DFT results

[GGA-PBEsol] Co2Fe3Ni7 [#25]: lattice constant a = 3.479 Å, lattice constant b = 3.491 Å, lattice constant c = 10.46 Å
[PBE+D3(BJ)] Ta3NbS8 [Cm], neutral S vacancy (site 4 of 4), 24-atom cell, from the pure elements: formation energy = 2.8 eV
[rev-vdW-DF2] MoSeTe [#186], two-dimensional structure, 3L: mean distance to the nearest neighbour = 2.610 Å, height between the outermost atoms = 17.03 Å, mean spacing of the layers = 6.770 Å
[r²SCAN] BeS4Zn3 [#156]: lattice constant a = 3.714 Å, lattice constant c = 12.26 Å
[DFT-LDA] GaIn3Se2Te2 [#156], Sb-on-Se substitution (next to 3 Ga), 1/8 substitution (remark: doubtful): net spin moment of the cell = 0.008 μB, largest spin moment on one atom = 0.000 μB
[GGA-PBEsol] C7Ge [#215] (remark: doubtful: it includes the strain energy of another functional's geometry): energy of mixing from C and Ge in the Fd-3m structure = 726.3 meV/atom
[PET-OMat-S (machine-learned potential)] Sn4SiCGe4 [Imm2] (remark: doubtful: the cell and its end members may not have kept one structure): energy of mixing from Si5CGe4 and Sn5CGe4 in the Imm2 structure = 75.81 meV/atom
[GGA-PBEsol] TaMoC2 [P-6m2]: lowest optical phonon at the zone centre (negative if imaginary) = 160.7 cm⁻¹
[GGA-PBEsol] Cl4H2Mg3 [#139]: volume = 21 Å³ per atom
[r²SCAN] S4TaZr [#10], neutral Ta-on-Zr antisite defect, 24 atoms per supercell: density of states within about 0.4 eV of the Fermi level = 0.384 states/eV per atom
[r²SCAN] zincblende GeSi: bulk modulus = 86 GPa
[GGA-PBE] BTi(001) slab [#62], film 6.8 angstroms in thickness: work function = 3.6 eV
[GGA-PBE] VMoCo2Ni2 [C2] (remark: doubtful): energy of mixing from VMoNi4 and VMoCo4 in the C2/m structure = 7.878 meV/atom
[GGA-PBEsol] GaAlPAs [P3m1], (11-20) surface, 3.9 Å film: computed smallest direct gap = 1.953 eV
[rev-vdW-DF2] NbWS3Te [P3m1], neutral S vacancy (site 3 of 3), 24-atom cell, from the pure elements (remark: doubtful: it includes the strain energy of another functional's geometry): formation energy = 3.9 eV
[r²SCAN] AlHf2Zr [#25] (remark: doubtful: it includes the strain energy of another functional's geometry): formation energy = -0.1 eV per atom
[PET-OMat-S (machine-learned potential)] AlI2Pd4Ru [#139], neutral Ru vacancy defect, 32-atom cell, chemical potentials of the pure elements (remark: doubtful: it includes the strain energy of another functional's geometry): formation energy = 0.1 eV
[PBE0] Mo2S2SeTe [P3m1], neutral Se vacancy, 24-atom cell (remark: doubtful): net spin moment of the cell = 0.500 μB, largest spin moment on one atom = 0.222 μB
[GGA-PBE] L21 Au2InLu: lattice constant a = 6.933 Å [lab value: a = 6.822 Å (diffraction)]
[GGA-PBEsol] CuIn5Ni6 [#25], Pb-on-In substitution (site 5 of 5), Pb doping level: 20%: lattice constant a = 4.258 Å, lattice constant b = 5.165 Å, lattice constant c = 8.914 Å, mean distance from the doped site to its 6 nearest neighbours = 2.589 Å, change in volume per atom = 1.327 %
[PET-MAD-S 1.6 (machine-learned potential)] N4NbTaZr2 [#187], neutral C interstitial defect, 32-atom cell, chemical potentials of the pure elements: formation energy = 5.4 eV
[GGA-PBEsol] TiNbGe2 [Cmmm]: formation energy = -0.4 eV per atom
[PET-OMat-S+D3(BJ) (machine-learned potential)] S4Se2Sn3 [#8], two-dimensional structure, number of layers: 1: formation energy = -0.4 eV per atom
[PBE+D3(BJ)] 6H-CdI2 [#156], two-dimensional structure, 2L: cleavage energy = 0.2 J/m²